DFT results

At the HSE06 level, RaGe2Br6 (space group R32) shows a theoretical bandgap of 1.37 eV.

At the GW (G0W0 from r²SCAN) level, CsLiBeCl4 (space group I-4) (start: r²SCAN) shows a theoretical bandgap of 9.12 eV.

At the HSE06 level, RbNbOCl4 (space group C2) shows a theoretical bandgap of 3.73 eV.

According to HSE06, K2PtAt6 (space group I4/mmm) has a theoretical bandgap of 0.06 eV.

According to r²SCAN, LaAuOF2 (space group Pnma) has a theoretical bandgap of 3.03 eV.

According to HSE06, InSiTe3 (space group P-31m) has a theoretical bandgap of 0.95 eV.

At the r²SCAN level, Li3CuO2 (space group Ibam) shows a theoretical bandgap of 2.17 eV.

At the HSE06 level, Ag2ZnSnS4 (space group I-42m) shows a theoretical bandgap of 1.35 eV.

According to HSE06, PbCl2 (space group P-3m1) has a theoretical bandgap of 3.63 eV. In experiments on PbCl2 (Pnma), the band gap is 4.86 eV (probably a direct gap, at an unstated temperature, from optical spectra, on microcrystals embedded in NaCl).

According to DD-RSH-CAM with spin-orbit coupling, Na2ZnGeS4 (space group I-4) has a theoretical bandgap of 4.65 eV.

According to HSE06, La13Sc11O36 (space group P-1) has a theoretical bandgap of 5.73 eV.

At the DD-r²SCANH with spin-orbit coupling level, AgScS2 (space group P3m1) shows a theoretical bandgap of 2.66 eV.

According to HSE06, WO2I2 (space group Imm2) has a theoretical bandgap of 0.57 eV.

According to r²SCAN, KTeO3 (space group Fm-3m) has a theoretical bandgap of 0.13 eV.

At the HSE06 level, Na3ReO2N2 (space group Fmm2) shows a theoretical bandgap of 3.94 eV.

At the vdW-DF3-opt2 level, RbNa2 (space group P4/nmm) shows a theoretical bandgap of 0.00 eV.